Computed values

- tetragonal Pd2CuIn (P4/mmm, No. 123), under biaxial strain of +1% in the (110) plane: r2SCAN cell length a 4.064 Å, cell length c 3.732 Å, ρ 10.54 g/cm3, mean nearest-neighbour (NN) spacing 2.759 Å, distance from palladium to the closest atom in its first coordination shell 2.759 Å, maximum first-shell bond length around palladium 2.901 Å
- β-MoB (Cmcm), -1.6% uniaxial strain along [010]: r2SCAN cell length a 3.161 Å, lattice parameter b 8.360 Å, cell length c 3.097 Å, ρ 8.666 g/cm3, mean nearest-neighbour (NN) spacing 2.085 Å, distance from boron to the closest atom in its first coordination shell 1.849 Å [expt.: MoB (Cmcm): a = 3.142, b = 8.496, c = 3.072 Å (on the paper's own axes); unstrained MoB (β, Cmcm): density 8.4 g/cm³]
- tetragonal LuFeNO (P4/mmm, No. 123), moments aligned in the same direction: PBEsol cell length a 3.259 Å, cell length c 4.288 Å, ρ 9.508 g/cm3, mean nearest-neighbour (NN) spacing 2.144 Å
- tetragonal Ba2PdAu3Ga4 (P-4m2, No. 115): r2SCAN cell length a 4.610 Å, cell length c 10.55 Å, ρ 9.260 g/cm3, mean nearest-neighbour (NN) spacing 2.807 Å
- Cr3Si-type Nb3Al, at a pressure of 1.5 GPa: r2SCAN cell length a 5.169 Å, ρ 7.352 g/cm3, mean nearest-neighbour (NN) spacing 2.661 Å, distance from niobium to the closest atom in its first coordination shell 2.584 Å, maximum first-shell bond length around niobium 3.165 Å, volumetric change -0.893 % [expt.: Nb3Al (Pm-3n) at ambient pressure: a = 5.198 Å, density 7.29 g/cm³]
- triclinic SrMoW5S8 (P1, No. 1), at a pressure of 5 GPa: r2SCAN cell length a 6.444 Å, lattice parameter b 6.487 Å, cell length c 6.525 Å, ρ 8.282 g/cm3, mean nearest-neighbour (NN) spacing 2.434 Å, distance from strontium to the closest atom in its first coordination shell 2.799 Å
- Zr2Ti2S7Se (Cm), at 4 GPa: r2SCAN cell length a 12.02 Å, lattice parameter b 7.250 Å, cell length c 6.878 Å, ρ 3.905 g/cm3, mean nearest-neighbour (NN) spacing 2.446 Å, mean distance d_avg of the 6 nearest atoms from the Ti site 2.436 Å
- tetragonal Rh3IrAl4 (P4/mmm, No. 123), at a pressure of 5 GPa: r2SCAN cell length a 2.959 Å, cell length c 11.86 Å, ρ 9.743 g/cm3, mean nearest-neighbour (NN) spacing 2.560 Å, distance from rhodium to the closest atom in its first coordination shell 2.556 Å, maximum first-shell bond length around rhodium 2.562 Å
- K2NiF4-type Ba2ZrO4, ε_[001] = +2%, uniaxial: HSE06 cell length a 4.167 Å, cell length c 13.69 Å, ρ 6.006 g/cm3, mean nearest-neighbour (NN) spacing 2.271 Å, distance from oxygen to the closest atom in its first coordination shell 2.084 Å, maximum first-shell bond length around oxygen 2.130 Å [expt.: unstrained Ba2ZrO4 (I4/mmm): a = 4.205, c = 13.587 Å (diffraction)]
- monoclinic C2H3N (P2_1/c, No. 14), at a pressure of 1.5 GPa: r²SCAN+D3(BJ) cell length a 3.716 Å, lattice parameter b 7.737 Å, cell length c 7.409 Å, ρ 1.291 g/cm3, mean nearest-neighbour (NN) spacing 1.111 Å [expt.: C2H3N (P21/c): a = 4.102, b = 8.244, c = 7.97 Å (single crystal, 201 K, single-crystal X-ray diffraction, on the paper's own axes)]
- CTe2 (P42/mnm), at 4 GPa: r²SCAN+D3(BJ) cell length a 6.357 Å, cell length c 4.155 Å, ρ 5.285 g/cm3, mean nearest-neighbour (NN) spacing 1.902 Å, distance from carbon to the closest atom in its first coordination shell 1.902 Å, maximum first-shell bond length around carbon 1.902 Å
- tetragonal HfSiO4 (I4_1/amd, No. 141), under biaxial strain of +1% in the (001) plane: HSE06 cell length a 6.625 Å, cell length c 5.912 Å, ρ 6.926 g/cm3, mean nearest-neighbour (NN) spacing 1.709 Å, distance from hafnium to the closest atom in its first coordination shell 2.133 Å, maximum first-shell bond length around hafnium 2.240 Å [expt.: unstrained HfSiO4 (zircon type (hafnon), I41/amd): a = 6.573 Å (synthetic), density 6.95 g/cm³ (synthetic)]
- tetragonal Nb5CuAl4 (P4/mmm, No. 123), under biaxial strain of -0.8% in the (110) plane: r2SCAN cell length a 2.816 Å, cell length c 20.45 Å, ρ 6.513 g/cm3, mean nearest-neighbour (NN) spacing 2.792 Å, distance from copper to the closest atom in its first coordination shell 2.737 Å, maximum first-shell bond length around copper 2.816 Å
- TiSn3S7Se (R3m): HSE06 cell length a 7.438 Å, cell length c 17.40 Å, ρ 4.226 g/cm3, mean nearest-neighbour (NN) spacing 2.509 Å, distance from tin to the closest atom in its first coordination shell 2.562 Å, maximum first-shell bond length around tin 2.669 Å
- tetragonal Si5C3 (P-4m2, No. 115): r2SCAN cell length a 3.290 Å, cell length c 9.866 Å, ρ 2.744 g/cm3, mean nearest-neighbour (NN) spacing 2.015 Å, distance from silicon to the closest atom in its first coordination shell 1.913 Å, maximum first-shell bond length around silicon 2.278 Å
- triclinic C16H11ClO (P1, No. 1), under biaxial strain of -1% in the (001) plane: r²SCAN+D3(BJ) cell length a 3.783 Å, lattice parameter b 6.368 Å, cell length c 12.20 Å, ρ 1.488 g/cm3, mean nearest-neighbour (NN) spacing 1.168 Å, distance from chlorine to the closest atom in its first coordination shell 1.735 Å [expt.: C16H11ClO (P1): a = 3.865, b = 6.523, c = 12.17 Å (single crystal, 100 K, single-crystal X-ray diffraction, on the paper's own axes)]